First-principles data

1. trigonal AlGaAg2O4 (space group #164): r2SCAN+rVV10 calculated smallest direct gap 2.691 eV
2. monoclinic PtSn2HfS8 (space group #12): PBEsol calculated smallest direct gap 0.750 eV
3. monoclinic Tl2CaI4 (space group #12), -3.6% uniaxial strain along [010]: HSE06 calculated smallest direct gap 3.619 eV
4. monoclinic W4Zn3CdO16 (space group #3): CAM-B3LYP calculated smallest direct gap 7.567 eV
5. trigonal ZnSiN2 (space group #156), at 9 GPa: mTASK calculated smallest direct gap 2.089 eV
6. orthorhombic Ba4SeS2Te (space group #47), +0.5% uniaxial strain along [001]: r2SCAN0+SOC calculated smallest direct gap 3.345 eV
7. tetragonal ordered InAs0.8Sb0.2 (space group #82), +1.2% shear strain between [001] and [110]: HSE06 calculated smallest direct gap 0.282 eV, strain energy Es 0.572 meV atom⁻¹, shear stress 0.513 GPa
8. tetragonal Na6S2Se (space group #139): HSE06 calculated smallest direct gap 3.248 eV
9. rhombohedral GaKC2O6 (space group #148): r2SCAN calculated smallest direct gap 5.338 eV
10. KHBr2 (space group C2/c), on the lattice of KHI2: HSE06 calculated smallest direct gap 5.508 eV
11. tetragonal BeS (space group #136), +1% uniaxial strain along [001], other dimensions held: DD-r2SCANH calculated smallest direct gap 5.600 eV
12. monoclinic ordered Si0.4Ge0.6 (space group #12): PBEsol calculated smallest direct gap 0.805 eV
13. orthorhombic TaCa2NaO5 (space group #71): HSE06 calculated smallest direct gap 4.904 eV, hole conductivity effective mass (directional harmonic mean) 1.898 m₀, G_VRH 49.58 GPa, aggregate Young's modulus Y (VRH) 130.6 GPa, VRH Poisson's ratio 0.317, longitudinal wave velocity of the polycrystalline aggregate 6.222 km s⁻¹
14. monoclinic PbAgBr3 (space group #6), +1.2% biaxial strain in the (001) plane: HSE06 calculated smallest direct gap 3.325 eV
15. tetragonal Sc2Sr3O6 (space group #139): r2SCAN calculated smallest direct gap 3.034 eV
16. rhombohedral ZrSi5N8 (space group #166): HSE06 calculated smallest direct gap 2.934 eV
17. cubic PbRhTiLi (space group #216), +1% uniaxial strain along [001]: HSE06 calculated smallest direct gap 1.966 eV
18. monoclinic HfTlS2Cl (space group #11), +1.5% uniaxial strain along [010]: GW (G0W0@HSE06) calculated smallest direct gap 2.743 eV
19. orthorhombic AuCuK2O4 (space group #38), on the lattice of Rb2CuAuO4: PBEsol calculated smallest direct gap 0.994 eV
20. monoclinic Li3RbCsBr5 (space group #8): evGW0@r2SCAN calculated smallest direct gap 7.053 eV
21. cubic RhTaGe (space group #216): HSE06 calculated smallest direct gap 2.245 eV
22. tetragonal AlAgSe2 (space group #115): HISS calculated smallest direct gap 2.317 eV; vs expt.: AlAgSe2 (I-42d): band gap = 2.55 eV
23. monoclinic YLuO4 (space group #8): PBEsol calculated smallest direct gap 3.743 eV
24. monoclinic Cs5H3F2 (space group #12): r2SCAN+D4 calculated smallest direct gap 3.256 eV